Calculations on RbSn2Br5 (I4/mcm, tetragonal) with r²SCAN+rVV10 yield a unit cell dimension a of 8.355 Å and a unit cell dimension c of 14.604 Å. In experiments on RbSn2Br5 (I4/mcm), a = 8.433, c = 14.735 Å (tetragonal, (NH4)Pb2Br5 type, 295 K, neutron powder diffraction).
Calculations on rock-salt yttrium mononitride with PET-OMATPES (a learned potential that was trained on r²SCAN), at its own relaxed structure and not DFT's yield an average volume per atom of 14.7 Å³/atom. In the lab, YN (Fm-3m) shows a volume of 14.65 Å³/atom (diffraction).
With PBE+D3, we obtain for Sm-211 (BaSm2CuO5) an optical dielectric constant of 6.71.
Calculations on hexagonal YMO (P6_3cm, hexagonal) with GGA-PBE yield an average volume per atom of 12.6 Å³/atom. Measurements on it find a volume of 12.37 Å³/atom (180 K, diffraction).
With LAK, we obtain for CsNbB2O6 (Pmn2_1, orthorhombic) (using the r²SCAN-relaxed structure) a calculated smallest direct gap of 4.13 eV.
With GGA-PBEsol, we obtain for tetragonal caesium superoxide (I4/mmm, tetragonal) a calculated band-gap energy of 0.00 eV.
Calculations on CsLu7Se11 (Cmce) with r²SCANh yield an E_f of -2.14 eV/atom.
With rVV10, we obtain for CdCl2-type nickel dichloride a Ni spin magnetic moment ms of 1.48 μB. When NiCl2 (R-3m) is measured, the ordered moment is 2.11 μB (for Ni).
With revPBE, we obtain for thulium nickel borocarbide (I4/mmm, tetragonal) an average volume per atom of 10.9 Å³/atom.
Calculations on potassium tetrathioantimonate (Cmc2_1, orthorhombic) with r²SCAN+D4 yield a unit cell dimension a of 10.642 Å, a unit-cell parameter b of 11.292 Å and a unit cell dimension c of 7.672 Å. As measured, it has a = 10.712, b = 11.289, c = 7.705 Å (diffraction, on the paper's own axes).
With revTPSS, we obtain for β-germanium(IV) nitride a unit cell dimension a of 8.114 Å and a unit cell dimension c of 3.105 Å. As measured, Ge3N4 (P63/m) has a = 8.028, c = 3.077 Å (β).
With HSE06+D3, we obtain for zinc(II) oxide a calculated smallest direct gap of 2.56 eV. As measured, it has a band gap of 3.37 eV (wurtzite, bulk).